DFT results

According to PBEsol+DMFT, hexagonal Na2NiCuAs2 in P-6m2, #187 has a largest lasting moment of a d shell in the paramagnet of 0.122 μB, a largest instantaneous moment of a d shell of 1.062 μB and a mass enhancement of the quasiparticles of 1.225.
At the DFT (PBEsol) level, tetragonal LaNiCuSi2 in P4/nmm, #129 shows a density of states within about 0.4 eV of the Fermi level of 0.419 states/eV per atom.
At the PBEsol+DMFT level, hexagonal CaFeRuNi3 in P6/mmm, #191 (1 + 1 superlattice) shows a largest lasting moment of a d shell in the paramagnet of 2.486 μB and a largest instantaneous moment of a d shell of 2.683 μB.
At the DFT (LDA) level, monoclinic CrMnAsP in Pm, #6 (1 + 1 superlattice) (remark: doubtful: it includes the strain energy of another functional's geometry) shows a formation energy of -0.4 eV per atom.
According to DFT (PBEsol), monoclinic PdPtB in P2/m, #10 (2 + 2 superlattice) has a formation energy of -0.3 eV per atom.
At the HSE06+D3 level, monoclinic Mo3WS4Se4 in Pm, #6 shows a lattice constant a of 5.528 Å, a lattice constant b of 3.200 Å, a lattice constant c of 12.87 Å, a density of 6.681 g/cm³, a mean distance to the nearest neighbour of 2.421 Å and a β of the conventional cell of 90.06 °.
At the MN15-L level, monoclinic Li2TiCrSe4 in P2/m, #10 shows a density of states within about 0.4 eV of the Fermi level of 0.308 states/eV per atom, a spin polarisation near the Fermi level of 100 % and a largest spin moment on one atom of 3.631 μB.
According to DFT (r2SCAN), HfPd in P4/nmm has a lattice constant a of 3.402 Å, a lattice constant c of 6.279 Å, a density of 13.02 g/cm³, a mean distance to the nearest neighbour of 2.749 Å and a mean distance from Pd to its 14 nearest neighbours of 3.036 Å.
At the optPBE-vdW level, cubic WCr2 in Fd-3m, #227 shows a density of states within about 0.4 eV of the Fermi level of 1.340 states/eV per atom.
According to DFT (PBEsol), monoclinic LuScNAs in P21/m, #11 (2 + 2 superlattice) has a formation energy of -1.5 eV per atom.
At the hybrid DFT (HSE06) level, Zn2Cd2SeTe3 in R3m (4 + 4 superlattice) shows an onset of strong absorption (10 per μm) of 2.899 eV, a reflectance at 589 nm of 25.21 %, a refractive index at 589 nm of 3.003, an extinction coefficient at 589 nm of 0.191, a refractive index at 193 nm of 1.782 and an extinction coefficient at 193 nm of 2.217.
According to DFT (PBEsol), orthorhombic Ga2AsP in Pmc21, #26 (1 + 1 superlattice) has an electron effective mass of 0.15 electron masses.
At the PBEsol+DMFT level, hexagonal FePtNi in P-6m2, #187 shows a largest lasting moment of a d shell in the paramagnet of 2.600 μB and a largest instantaneous moment of a d shell of 2.812 μB.
At the DFT (r2SCAN) level, rhombohedral Ta3Nb3Zn2 in R32, #155 (1 + 1 superlattice) shows a density of 11.59 g/cm³, a mean distance to the nearest neighbour of 2.648 Å, a lattice constant a of 7.285 Å, a lattice constant c of 8.903 Å, a mean distance from Ta to its 14 nearest neighbours of 2.989 Å and a mean distance from Nb to its 14 nearest neighbours of 2.993 Å.
According to DFT (PBEsol), orthorhombic YNi2SiGe in Pma2, #28 (2 + 2 superlattice) has a density of states within about 0.4 eV of the Fermi level of 0.528 states/eV per atom, a shear modulus (Hill average) of 66.00 GPa, a Young's modulus (Hill average) of 171.8 GPa, a Poisson's ratio (Hill average) of 0.302, a longitudinal speed of sound in a polycrystal of 5.841 km/s and a transverse speed of sound in a polycrystal of 3.111 km/s.
At the vdW-DF-cx level, zircon-type ScVO4 (remark: doubtful: it includes the strain energy of another functional's geometry) shows a formation energy of -3.1 eV per atom.
At the DFT (r2SCAN) level, tetragonal TiCo2Cu in P4/mmm, #123 (remark: doubtful) shows an elastic constant C13 of 152.7 GPa, an elastic constant C33 of 237.6 GPa, an elastic constant C44 of 145.5 GPa, a largest spin moment on one atom of 0.902 μB, a Poisson's ratio (Hill average) of 0.266 and a longitudinal speed of sound in a polycrystal of 6.312 km/s.
At the HSEsol level, eta carbide (Fe2C) shows a computed band gap of 0.0 eV.
At the DFT (r2SCAN) level, orthorhombic K2Ga2O2TeS in Pmm2, #25 (1 + 1 superlattice) shows a volume of 23 Å³ per atom.
At the hybrid DFT (HSE06) level, monoclinic Zn2In2As2SeS in Pm, #6 (1 + 1 superlattice) shows a formation energy of -0.6 eV per atom.
At the SOGGA level, LaZrMn4 in F-43m (1 + 1 superlattice) shows a density of states within about 0.4 eV of the Fermi level of 1.201 states/eV per atom, a spin polarisation near the Fermi level of 12.54 %, a largest spin moment on one atom of 1.785 μB, a magnetocrystalline anisotropy (positive for an easy axis) of 0.000 meV/atom, a magnetocrystalline anisotropy per volume (positive for an easy axis) of 0.000 MJ/m³ and an orbital moment of the most magnetic element of -0.010 μB.
According to DFT (PBEsol), Hf2TaWSi2 in P21/m (4 + 4 superlattice) has a density of states within about 0.4 eV of the Fermi level of 0.307 states/eV per atom.
At the DFT (r2SCAN) level, rhombohedral GaInO2 in R-3m, #166 shows a volume of 14 Å³ per atom.
According to DFT (PBEsol), tetragonal LaZnSi in I41md, #109 has a volume of 22 Å³ per atom.
According to TM, TaNbCo4 in F-43m (1 + 1 superlattice) has a volume of 12 Å³ per atom.
At the DFT (r2SCAN) level, Ta5VPd2 in P-4m2 shows a formation energy of -0.2 eV per atom.
According to DFT (PBEsol), tetragonal LaYCd6 in P4/mmm, #123 (3 + 3 superlattice) has a volume of 23 Å³ per atom.
At the r2SCAN+D3(BJ)-ATM level, orthorhombic ZrNbMo2Ge2 in Pmn21, #31 shows a computed band gap of 0.0 eV.
According to DFT (PBEsol), trigonal NaScS2 in P3m1, #156 has an electron effective mass of 0.78 electron masses.
According to DFT (r2SCAN), a sheet of FeCl2 has a magnetic moment of 1.3 μB per atom.
At the hybrid DFT (HSE06) level, trigonal MoWAl10 in P321, #150 (2 + 2 superlattice) shows an elastic Debye temperature of 619.6 K.
Experimentally, GeI2 (P-6m2) has a volume of 32.94 Å³/atom (diffraction). According to r2SCAN+rVV10, CdI2-type GeI2 has a volume of 36 Å³ per atom.